Computed values

Mg3Zn12GeF32 (C2); r²SCAN+rVV10; volume 11.3 Å3/atom
GeS (germanium monosulfide) (Pbcn); r²SCAN+rVV10; volume 22.3 Å3/atom; vs lab value: GeS (Pnma): volume = 20.48 Å³/atom (diffraction)
Ti2ThCu2O7 (Cmcm); hybrid DFT (HSE06); volume 12.5 Å3/atom
Mo19N27 (P31m); DFT (r2SCAN); volume 10.0 Å3/atom
ZrInCuSeS2 (Cmcm); DFT (r2SCAN); volume 22.3 Å3/atom
Ni2CuAl5 (R-3m); DFT (r2SCAN); volume 14.4 Å3/atom
Ni2AlSi3 (P-3m1); DFT (r2SCAN); volume 14.7 Å3/atom
BiSc3As (Pnma); DFT (r2SCAN); volume 23.1 Å3/atom
NiBO3 (R-3); DFT (r2SCAN); volume 8.2 Å3/atom
Ni31Li2O32 (R-3m); r²SCAN+U; volume 9.1 Å3/atom
AlRu2Si (Fm-3m); DFT (r2SCAN); volume 12.6 Å3/atom
FeTcTi2 (P4/mmm); DFT (r2SCAN); volume 14.1 Å3/atom